Calculated properties

| Compound | Space group | Case | Theory | Remark | Result | observed |
|---|---|---|---|---|---|---|
| LiLaTiNbO6 | F-43m, No. 216 | - | SevenNet-0 (machine-learned potential) | without LO-TO splitting | highest-frequency Γ mode without LO–TO splitting 765 1/cm | - |
| VZn2Ge | P4/mmm, No. 123 | in the unit cell of HfZn2Ge | GGA-PBEsol | - | average nearest-neighbor distance 2.763 Å; mean distance between the vanadium site and the 12 closest atoms 2.819 Å | - |
| MgCuPBr | R3m, No. 160 | in the unit cell of MgCuPCl | PBE+D3(BJ) | - | average DOS within approximately ±0.2 eV of the Fermi level 0.285 states/eV per atom; average electron speed at the Fermi level 5.801 10⁵ m/s | - |
| Bh CoPt | P-6m2 | at 8 GPa | LAK | - | magnetic moment 1.19 Bohr magnetons per atom | CoPt (tetragonal, P4/mmm) at ambient pressure: saturation moment per atom = 1.18 μB |
| BaFeO3 | Pm-3m, No. 221 | in the unit cell of SrFeO3 | GGA-PBEsol | - | average DOS within approximately ±0.2 eV of the Fermi level 0.228 states/eV per atom; spin polarization near the Fermi level -28.16 %; largest local spin magnetic moment μ_spin 2.710 μB | - |
| HfSi2N4 | Cc, No. 9 | - | r²SCAN | - | electron effective mass 0.52 m_0 | - |
| Zn2InAlO5 | P63/mmc | - | MACE-MPA-0 (machine-learned potential) | - | average volume per atom 11.9 A^3/atom | - |
| MnCoP | P-62m, No. 189 | - | SevenNet-l3i5 (machine-learned potential) | - | Voigt–Reuss–Hill shear modulus 68.79 GPa; Hill-averaged Young's modulus 175.1 GPa; elastic stiffness coefficient c11 241.9 GPa; elastic stiffness coefficient c12 121.4 GPa; elastic stiffness coefficient c13 90.59 GPa; elastic stiffness coefficient c33 136.0 GPa | - |
| GeSi2 | P-3m1, No. 164 | (0001) in-plane biaxial strain of +2%, no out-of-plane cell relaxation | r²SCAN | - | calculated band-gap energy 0.75 eV | - |
| ordered Sc0.6In0.4N | C2/m, No. 12 | - | GGA-PBE | - | electron effective mass 0.57 m_0 | - |
| CuGaW2O8 | P2, No. 3 | (001)-plane biaxial strain: -4.5% | GGA-PBE | - | calculated band-gap energy 0.54 eV | - |
| Ni3Sn-type LaAl3 | P63/mmc, No. 194 | - | GGA-PBE | - | calculated band-gap energy 0.00 eV | - |
| beta-SnSe | Cmcm | - | rev-vdW-DF2 | - | average volume per atom 26.8 A^3/atom | SnSe (Fm-3m): volume = 27.27 Å³/atom (diffraction) |
| P2TeO8 | Pnnm, No. 58 | Pnnm starting model | HSE06@PBE | - | calculated lowest direct band-gap energy E_dir 1.589 eV | - |
| Pb2FeNbO6 | P4/mmm, No. 123 | - | r²SCAN | - | average DOS within approximately ±0.2 eV of the Fermi level 0.109 states/eV per atom; spin polarization near the Fermi level -48.45 %; largest local spin magnetic moment μ_spin 4.037 μB | PbFe0.5Nb0.5O3 (alloy, rhombohedral perovskite, R3): ordered moment = 0.8 μB (polycrystal, for Fe, 77 K, neutron diffraction) |
| ZrP2S6 | Fdd2, No. 43 | (100)-plane biaxial strain: +2.4% | HSE06@PBE | - | calculated lowest direct band-gap energy E_dir 3.194 eV | - |
| ordered Hf0.25Zr0.75O2 | P-42m, No. 111 | (110)-plane biaxial strain: -2% | GGA-PBEsol | doubtful | static dielectric constant ε_0 49.7 | - |
| MgCd2ZnSe4 | Amm2 | -1.2% uniaxial strain along [100] | HSE06@PBE | - | calculated band-gap energy 1.94 eV | - |
| ordered Sn0.75Ge0.25O2 | I-42m, No. 121 | - | GGA-PBEsol | - | cell parameter a 4.953 Å; c 10.63 Å; density ρ 7.088 g/cc; average nearest-neighbor distance 1.938 Å; minimum first-shell coordination distance d_min of O 1.793 Å; maximum distance from O to its first-shell neighbors 2.218 Å | - |
| CrO3 | Ama2 | -3.6% biaxial strain in the (001) plane | PET-OMat-S+D3(BJ) (machine-learned potential) | - | average volume per atom 14.0 A^3/atom | unstrained CrO3 (Ama2): volume = 14.71 Å³/atom (diffraction) |
| SnIn2ZrO6 | R32 | - | MACE-MPA-0 (machine-learned potential) | - | ΔE_f -1.88 eV/atom | - |
| ordered Si0.5Ge0.5 | Pmma, No. 51 | -2.4% axial strain in the [001] direction | Tersoff (force field) | - | average volume per atom 21.1 A^3/atom | - |
| RbH | Fm-3m, No. 225 | in the unit cell of KH | GGA-PBE | - | electron effective mass 0.45 m_0 | - |
| HfO2 | Pca21 | +1% biaxial strain in the (001) plane | GGA-PBE | - | average volume per atom 11.4 A^3/atom | unstrained HfO2 (P21/c): volume = 11.53 Å³/atom (diffraction) |
| RuCoNi | P3m1, No. 156 | in the unit cell of RuCoRh | GGA-PBEsol | - | DOS at E_F 1.483 states/eV per atom; average electron speed at the Fermi level 2.721 10⁵ m/s; spin polarization near the Fermi level -23.28 %; largest local spin magnetic moment μ_spin 1.610 μB | - |
| TlI | - | 2D form | HSE06@PBE | - | EA 2.34 eV | - |
| Ga3N2As | I-4m2, No. 119 | (100)-plane biaxial strain: -4.5% | AM05 | - | average DOS within approximately ±0.2 eV of the Fermi level 0.118 states/eV per atom; E(ε) − E(0) 45.19 meV per atom; average of the two in-plane principal stresses (tension taken as positive) -11.11 GPa | - |
| Li2TaNbO6 | R-3 | - | GGA-PBEsol | - | directionally averaged hole effective mass (harmonic mean) 1.716 m_0 | - |
| Au3CuSn4 | P2/m, No. 10 | -1.5% axial strain in the [001] direction | PBEsol+D3(BJ) | - | calculated band-gap energy 0.00 eV | - |
| Ru8GeSi7 | R3 | - | GGA-PBEsol | - | calculated lowest direct band-gap energy E_dir 0.308 eV | - |
| GeHf2O6 | C222 | - | r²SCAN | - | calculated lowest direct band-gap energy E_dir 4.909 eV | - |
| TaNbCN | P3m1, No. 156 | in the unit cell of TaMoCN | TPSS | - | calculated band-gap energy 0.00 eV | - |